{"formula": "titanium dioxide-B", "xc": "hybrid DFT (HSE06)", "a [Å]": 12.17, "unit-cell edge length b [Å]": 3.724, "c-axis length [Å]": 6.538, "ρ [g cm⁻³]": 3.746, "mean nearest-neighbour distance [Å]": 1.844, "conventional unit cell angle β [°]": 107.0, "experiment": "a = 12.197, b = 3.754, c = 6.535 Å (on the paper's own axes), density 3.73 g/cm³ (TiO2(B), monoclinic)"}
{"formula": "hexagonal tungsten carbide", "sg": "#187", "xc": "r2SCAN+SOC", "N(E) within ~0.4 eV of EF [states/eV per atom]": 0.140}
{"formula": "KNa7O4", "sg": "P3m1", "xc": "DFT-PBEsol", "average volume per atom [Å^3/atom]": 19}
{"formula": "post-perovskite magnesium metasilicate", "xc": "PBEsol+U", "calculated largest gap near EF [eV]": 5.099, "calculated energy separation between the highest filled and lowest empty states [eV]": 5.099, "experiment": "MgSiO3 (enstatite, Pbca): band gap 8.8 eV (300 K, normal-incidence specular reflectance)"}
{"formula": "Mg4ZnSe5", "sg": "I-4m2", "case": "(100) surface, 8.3 Å film", "xc": "mBEEF", "ionization potential [eV]": 6.6}
{"formula": "HfTiZrS3Se3", "sg": "R3", "xc": "GLLB-SC", "hole eff. mass (directional harmonic avg.) [m_0]": 0.309}
{"formula": "Al7P2As3Sb2", "sg": "#160", "case": "Si replacing P (site 2 of 2), 1 out of 8", "xc": "vdW-DF-cx", "remark": "doubtful: it includes the strain energy of another functional's geometry", "substitution energy [eV]": 1.6}
{"formula": "Zn4S3Te", "sg": "#38", "case": "neutral Te antisite on the S site (site 2 of 2), pure-element reservoirs, 32-atom supercell", "xc": "hybrid DFT (HSE06)", "formation enthalpy [eV]": 0.8}
{"formula": "PdAu2Sn2", "sg": "#15", "case": "(001) surface, slab thickness = 13.1 Å", "xc": "rev-vdW-DF2", "N(E) within ~0.2 eV of EF [states/eV per atom]": 0.411}
{"formula": "Hf2ZrTiSe8", "sg": "#3", "case": "free-standing 2D crystal, 1L", "xc": "HSE06+D3", "calculated Eg (direct) [eV]": 0.936}
{"formula": "BaAu3Si", "sg": "#160", "case": "(11-20) surface, slab thickness = 6.8 Å", "xc": "DFT (r2SCAN)", "remark": "doubtful: the cells may differ in a second way, such as a distortion that only some of them made, so their differences needn't come from the stated change", "N(E) within ~0.2 eV of EF [states/eV per atom]": 0.650}
{"formula": "Nb3Al2C", "sg": "#213", "case": "Pb replacing Nb, 1 out of 24", "xc": "AM05", "remark": "doubtful: it includes the strain energy of another functional's geometry", "substitution energy [eV]": 4.4}
{"formula": "LiFeAl2O6", "sg": "#12", "case": "(010) surface, slab thickness = 4.2 Å", "xc": "DFT-PBEsol", "remark": "not the ground state", "EA [eV]": 5.7}
{"formula": "CsTcCl6", "sg": "R-3m", "case": "neutral Tc vacancy, 32-atom cell, from the pure elements", "xc": "DFT (LDA)", "remark": "doubtful: it includes the strain energy of another functional's geometry", "formation enthalpy [eV]": 8.1}
{"formula": "Hf2AlN MAX phase", "case": "(11-20) surface, slab thickness = 7.9 Å", "xc": "hybrid DFT (HSE06)", "remark": "doubtful: it includes the strain energy of another functional's geometry", "surface energy σ [J m⁻²]": 2.2}
{"formula": "double perovskite Cs2NaSbCl6", "sg": "#225", "case": "neutral O interstitial, pure-element reservoirs, 30-atom supercell", "xc": "AM05", "remark": "doubtful: it includes the strain energy of another functional's geometry", "formation enthalpy [eV]": 0.8}